Tl2Hg3Te4 (C2/c): theory against experiment

### Band gap
| source | value | notes |
|---|---|---|
| evGW0, on the r2SCAN+rVV10 structure | 1.49 eV | calculated |
| r2SCAN+D4 | 1.01 eV | calculated |
| LDA | 0.36 eV | calculated |
| PBEsol | 0.41 eV | calculated |
| r²SCAN | 1.14 eV | calculated |
| PBE | 0.78 eV | calculated |
| G0W0 with spin-orbit coupling | 1.28 eV | calculated |
| HLE17, on the r2SCAN+rVV10 structure | 0.98 eV | calculated |
| rev-vdW-DF2 | 0.48 eV | calculated |
| mBJ | 1.14 eV | calculated |
| mBJ, on the r2SCAN+rVV10 structure | 1.14 eV | calculated |
| an optimally tuned hybrid with spin-orbit coupling | 1.13 eV | calculated |
| HSE06 | 1.31 eV | calculated |
| vdW-DF-cx | 0.42 eV | calculated |
| measured | 0.9 eV | optical gap, at an unstated temperature |

### Volume
| source | value | notes |
|---|---|---|
| HSE06+D3 | 30.34 Å³/atom | calculated |
| HSE06 | 34.41 Å³/atom | calculated |
| vdW-DF-cx | 31.24 Å³/atom | calculated |
| rev-vdW-DF2 | 32.64 Å³/atom | calculated |
| PBE | 35.5 Å³/atom | calculated |
| PBE+D3 | 31.71 Å³/atom | calculated |
| revTPSS | 31.81 Å³/atom | calculated |
| r2SCAN0 | 34.08 Å³/atom | calculated |
| PBEsol | 31.15 Å³/atom | calculated |
| optB86b-vdW | 32.26 Å³/atom | calculated |
| LDA | 29.71 Å³/atom | calculated |
| r2SCANh | 34.07 Å³/atom | calculated |
| PBE0 | 34.76 Å³/atom | calculated |
| r²SCAN | 34.04 Å³/atom | calculated |
| measured | 31.42 Å³/atom | 293 K, diffraction |